First-principles data

Task: estimate the DFT (PBE) result for WVO4 [P21/c] (biaxially strained by +1.6% in the (010) plane).
Answer: volume per atom 11.2 Å3/atom

Task: estimate the DFT (PBEsol) result for Ba2BiTaO6 [R-3] (-1% uniaxial strain along [0001]).
Answer: volume per atom 15.6 Å3/atom

Experimentally, Na3Sb (P63/mmc) at ambient pressure has a volume of 29.48 Å³/atom (diffraction).
Task: estimate the DFT (PBEsol) result for Na3Sb [Pmm2] (at p = 1 GPa).
Answer: volume per atom 26.4 Å3/atom

Task: estimate the DFT (PBEsol) result for YSc3AlN5 [Cm] (biaxially strained by +0.5% in the (010) plane).
Answer: volume per atom 11.4 Å3/atom

In the lab, AlTaO4 (C2/m) at ambient pressure shows a volume of 11.73 Å³/atom (diffraction).
Task: estimate the DFT (PBEsol) result for AlTaO4 [P-4m2] (at p = 6 GPa).
Answer: volume per atom 9.5 Å3/atom

Task: estimate the DFT (PBE) result for Zn2ZrTiO6 [C2/m].
Answer: volume per atom 12.8 Å3/atom

In experiments on unstrained InSb (F-43m), the volume is 34.12 Å³/atom (diffraction).
Task: estimate the CHGNet 0.3.0 (machine-learned potential) result for zinc-blende InSb [F-43m] (-0.5% uniaxial strain along [001]).
Answer: volume per atom 36.7 Å3/atom

Q: What does MACE-MPA-0 (machine-learned potential) give for Ba2TiPbO6 [Fm-3m]?
A: The volume per atom is 14.6 Å3/atom.

Measurements on CuInO2 (R-3m) find a volume of 13.60 Å³/atom (diffraction).
Task: estimate the r²SCAN+D3(BJ)-ATM result for CuInO2 [P3m1].
Answer: volume per atom 13.6 Å3/atom

Q: What does r²SCAN+rVV10 give for WV3SeTe7 [Pm]?
A: The volume per atom is 24.2 Å3/atom.

Q: What does SevenNet-0 (machine-learned potential) give for CoAg2 [P-3m1] (remark: not the ground state)?
A: The volume per atom is 15.5 Å3/atom.

Task: estimate the GFN1-xTB (tight binding) result for SnSi5C6 [Cm].
Answer: volume per atom 11.5 Å3/atom